How well do first-principles methods describe Pb8Fe3F24 (P-1)?

Volume
- measured: 14.64 Å³/atom (diffraction)
- measured: 14.61 Å³/atom (diffraction)
- calculated, r2SCAN+U: 14.58 Å³/atom